First-principles data

Q: What does PBE give for silica (SiO2) [P6_322] (+2.4% biaxial strain in the (0001) plane) (remark: doubtful)?
A: The hole mass (harmonic mean over directions) is 1.696 m_e.

Task: estimate the PET-MAD-S 1.6 (machine-learned potential) result for Ta2PbSiGe4 [P-42m] (+2% biaxial strain in the (001) plane, other dimensions held).
Answer: energy relative to the unstrained cell 7.591 meV/atom and mean in-plane stress, positive in tension 2.247 GPa

Task: estimate the PW91 result for Ge6SSe2Te3 [C2] (remark: doubtful: the gap is so narrow that the bands may be inverted).
Answer: hole mass (harmonic mean over directions) 0.119 m_e

Task: estimate the PBEsol result for ordered Sn0.5Ge0.5O2 [Cmmm] (at 2.5 GPa).
Answer: volume 11 Å³/atom

Q: What does SevenNet-0 (machine-learned potential) give for Cu2InAlO4 [C2/m] (+1% biaxial strain in the (001) plane)?
A: The volume is 12 Å³/atom.

Task: estimate the GFN1-xTB (tight binding) result for Ti5CN4 [C2/m] (remark: without LO-TO splitting).
Answer: highest zone-center phonon 536 cm-1

In experiments on BaTiO3 (Amm2) at ambient pressure, the volume is 12.87 Å³/atom (diffraction).
Q: What does MS2 give for BTO (BaTiO3) [Amm2] (at 9 GPa) (remark: doubtful)?
A: The volume is 12 Å³/atom.

Q: What does PBEsol+D3(BJ) give for a two-dimensional crystal of gallium telluride (GaTe) (+3% uniaxial strain in its plane, at right angles to a shortest lattice vector)?
A: The electron affinity is 3.7 eV.